First-principles data

When wurtzite AlN with Dy on 4.17% of the cation sites (stress-free, one quasi-random Al46Dy2N48 cell) is calculated with PBEsol (remark: not checked against measurements), the a is 3.141 Å and the c lattice parameter is 5.013 Å.
When (La, N) co-substituted perovskite CaTiO3 (1 La on Ca sites and 1 N on O sites per 8 formula units) (lowest-energy configuration found, zero stress, space group P1, pseudocubic axes with a ≤ b ≤ c) is calculated with LDA (remark: not checked against measurements), the lattice constant a is 3.773 Å, the b-axis length is 3.783 Å, the unit cell parameter c is 3.807 Å, the volume per f.u. is 54.33 Å³, the average M–X–M angle between connected octahedra is 154.0 degrees and the largest absolute difference between a cell angle and 90° is 0.9 degrees.
We ran RPBE on V2B3 (vanadium boride) in Cmcm, #63 and found that its lattice constant a is 3.0574 Å, its cell length b is 18.5053 Å and its unit-cell parameter c is 2.9958 Å. As measured, V2B3 (Cmcm) has a = 3.06, b = 18.429, c = 2.984 Å (diffraction, on the paper's own axes).
We ran LDA on Cd-doped layered hexagonal ZnO (4.17% of cation sites, layers held flat) (fully relaxed, single Zn46Cd2O48 SQS) (remark: not checked against measurements) and found that its a is 3.387 Å and its c lattice parameter is 4.440 Å.
We ran HSE06 on La-substituted polar orthorhombic HfO2 with La on 12.5% of cation sites and 3.12% of the O sites vacant to compensate it (fully relaxed, single Hf28La4O62 SQS) (remark: not checked against measurements; the polar phase is strongly distorted) and found that its a is 5.288 Å, its b-axis lattice constant is 5.110 Å and its c lattice parameter is 5.159 Å.
When wz-AlN with a cation-site Gd concentration of 16.7% ((0001) growth plane, -1% biaxial strain, disorder represented by a single quasi-random Al40Gd8N48 supercell) is calculated with PBEsol (remark: not checked against measurements), the a is 3.202 Å and the c lattice parameter is 5.144 Å.
We ran r2SCAN+rVV10 on Mg,W-codoped polar orthorhombic ZrO2 (Pca2₁) with 3.12% Mg and 3.12% W on the cation sites (fully relaxed, single Zr30MgWO64 SQS) (remark: not checked against measurements) and found that its a is 5.265 Å, its b-axis lattice constant is 5.051 Å and its c lattice parameter is 5.076 Å.
When wz-Al0.83Sc0.17N with a cation-site Lu concentration of 4.17% (fully relaxed, single Al38Sc8Lu2N48 SQS) is calculated with HSE06 (remark: not checked against measurements), the a is 3.207 Å and the c lattice parameter is 5.022 Å.
We ran LDA on polar Pca2₁ HfO2 with cation-site Y and anion-site F fractions of 3.12% and 1.56% respectively (fully relaxed, single Hf31YO63F SQS) (remark: not checked against measurements) and found that its a is 5.190 Å, its b-axis lattice constant is 4.987 Å and its c lattice parameter is 5.010 Å.
We ran PBEsol on LuGe2 in Cmcm and found that its lattice constant a is 3.9572 Å, its cell length b is 15.2164 Å and its unit-cell parameter c is 3.8367 Å.
When CsCl-type TiOs is calculated with PBEsol, the lattice constant a is 3.062 Å. Experiment gives it a = 3.077 Å (B2).
When Mg-substituted polar orthorhombic ZrO2 with Mg on 3.12% of cation sites and 1.56% of the O sites vacant to compensate it ((111) growth plane, +2% biaxial strain, disorder represented by a single quasi-random Zr31MgO63 supercell) is calculated with r2SCAN+rVV10 (remark: not checked against measurements), the a is 5.311 Å, the b-axis lattice constant is 5.103 Å and the c lattice parameter is 5.121 Å.
We ran HSE06 on Sr-substituted polar orthorhombic Hf0.75Zr0.25O2 with Sr on 6.25% of cation sites and 3.12% of the O sites vacant to compensate it (fully relaxed, single Hf23Zr7Sr2O62 SQS) (remark: not checked against measurements) and found that its a is 5.277 Å, its b-axis lattice constant is 5.048 Å and its c lattice parameter is 5.117 Å.
When polar Pca2₁ Hf0.5Zr0.5O2 with cation-site Nb and anion-site N fractions of 12.5% and 6.25% respectively (fully relaxed, single Hf14Zr14Nb4O60N4 SQS) is calculated with PBEsol (remark: not checked against measurements), the a is 5.232 Å, the b-axis lattice constant is 5.012 Å and the c lattice parameter is 5.048 Å.
We ran r2SCAN on ZB AlN:Be,O (8.33% of cations replaced by Be, 8.33% of anions by O) (fully relaxed, single Al44Be4N44O4 SQS) (remark: not checked against measurements) and found that its a is 4.342 Å.
We ran LDA on Ti-doped polar orthorhombic Hf0.5Zr0.5O2 (Pca2₁) with Ti on 12.5% of cation sites (fully relaxed, single Hf14Zr14Ti4O64 SQS) (remark: not checked against measurements) and found that its a is 5.171 Å, its b-axis lattice constant is 4.953 Å and its c lattice parameter is 4.983 Å.
We ran PBEsol on zinc- and zirconium-codoped wurtzite AlN, with 8.33% and 8.33% of cation sites occupied, respectively ((0001) growth plane, -3% biaxial strain, disorder represented by a single quasi-random Al40Zn4Zr4N48 supercell) (remark: not checked against measurements) and found that its a is 3.076 Å and its c lattice parameter is 5.125 Å.
We ran r2SCAN on TiRuP in P-62m and found that its lattice constant a is 6.223 Å and its unit-cell parameter c is 3.663 Å. In the lab, it shows a = 6.325 Å (powder X-ray diffraction).
We ran r2SCAN on tetra-auricupride (CuAu) (remark: the lattice has imaginary phonons at 295 K in one or more functionals) and found that its lattice constant a is 2.8636 Å and its unit-cell parameter c is 3.5432 Å. As measured, it has a = 2.8, c = 3.67 Å (diffraction).
When BaTiO3 (perovskite) ((111) film clamped to the lattice of SrRuO3, space group R3m, pseudocubic axes a ≤ b ≤ c) is calculated with LDA (remark: not checked against measurements), the lattice constant a is 3.906 Å, the b-axis length is 3.907 Å, the unit cell parameter c is 3.907 Å, the volume per f.u. is 59.58 Å³, the average M–X–M angle between connected octahedra is 176.2 degrees and the largest absolute difference between a cell angle and 90° is 1.2 degrees.
When La-doped layered hexagonal AlN (8.33% of cation sites, layers held flat) (in-plane cell vectors of the wurtzite phase's (0001) plane scaled by +1% biaxial strain, one special quasi-random Al44La4N48 cell) is calculated with PBEsol (remark: not checked against measurements), the a is 3.218 Å and the c lattice parameter is 4.597 Å.
We ran PBEsol on a SrTiO3–LaAlO3 perovskite superlattice with (110) orientation (3 and 1 cation planes in turn, stress-free, space group Pmma, pseudocubic axes a ≤ b) (remark: not checked against measurements; its symmetry isn't settled) and found that its lattice constant a is 3.862 Å, its b-axis length is 3.862 Å, its unit cell parameter c is 3.864 Å, its volume per f.u. is 57.64 Å³, its average M–X–M angle between connected octahedra is 169.6 degrees and its largest absolute difference between a cell angle and 90° is 0.1 degrees.
We ran r2SCAN on RhSn2 in Cmce (axes b < c < a) and found that its lattice constant a is 12.288 Å, its cell length b is 6.325 Å and its unit-cell parameter c is 6.327 Å.
We ran PBEsol on polar orthorhombic (Pca21) ZrO2 with Ba on 6.25% of the cation sites and compensating vacancies on 3.12% of the O sites ((001) film at +2% biaxial strain, one quasi-random Zr30Ba2O62 cell) (remark: not checked against measurements) and found that its a is 5.405 Å, its b-axis lattice constant is 5.150 Å and its c lattice parameter is 5.074 Å.
When Sb-substituted polar orthorhombic HfO2 with Sb on 18.8% of cation sites and 4.69% of the O sites vacant to compensate it (fully relaxed, single Hf26Sb6O61 SQS) is calculated with HSE06 (remark: not checked against measurements), the a is 5.341 Å, the b-axis lattice constant is 5.086 Å and the c lattice parameter is 5.129 Å.
When LiCu2Si in Fm-3m is calculated with PBEsol, the lattice constant a is 5.680 Å. When LiCu2Si (Fm-3m) is measured, a = 5.776 Å (diffraction).
When LaRu2P2 in I4/mmm is calculated with r2SCAN, the lattice constant a is 4.025 Å and the unit-cell parameter c is 10.989 Å. Measurements on it find a = 4.025, c = 10.662 Å (ThCr2Si2-type tetragonal, powder X-ray diffraction).
We ran PBEsol on zb-Al0.67Sc0.33N:Ca,Si with Ca on 4.17% and Si on 4.17% of cation sites (fully relaxed, single Al28Sc16Si2Ca2N48 SQS) (remark: not checked against measurements) and found that its a is 4.555 Å.
When calcium- and zirconium-codoped wurtzite GaN, with 4.17% and 4.17% of cation sites occupied, respectively (fully relaxed, single Ga44Ca2Zr2N48 SQS) is calculated with HSE06 (remark: not checked against measurements), the a is 3.228 Å and the c lattice parameter is 5.208 Å.
We ran r2SCAN on polar orthorhombic (Pca21) Hf0.5Zr0.5O2 with Sn on 6.25% of the cation sites (stress-free, one quasi-random Hf15Zr15Sn2O64 cell) (remark: not checked against measurements) and found that its a is 5.275 Å, its b-axis lattice constant is 5.047 Å and its c lattice parameter is 5.080 Å.
When GdAlO3 (perovskite) (Pnma (No. 62), unstressed, pseudo-cubic axes ordered a ≤ b ≤ c) is calculated with LDA (remark: this method missed its lab check), the lattice constant a is 3.673 Å, the b-axis length is 3.687 Å, the unit cell parameter c is 3.687 Å and the volume per f.u. is 49.93 Å³.
When rutile-structured TiO2 with Ti-site Sn substitution (1 in 16 f.u.) (stress-free, space group Cm, the ideal rutile cell's axes a ≤ b) is calculated with PBEsol (remark: not checked against measurements), the lattice constant a is 4.606 Å, the b-axis length is 4.607 Å, the unit cell parameter c is 2.957 Å, the volume per f.u. is 31.37 Å³ and the largest absolute difference between a cell angle and 90° is 0.1 degrees.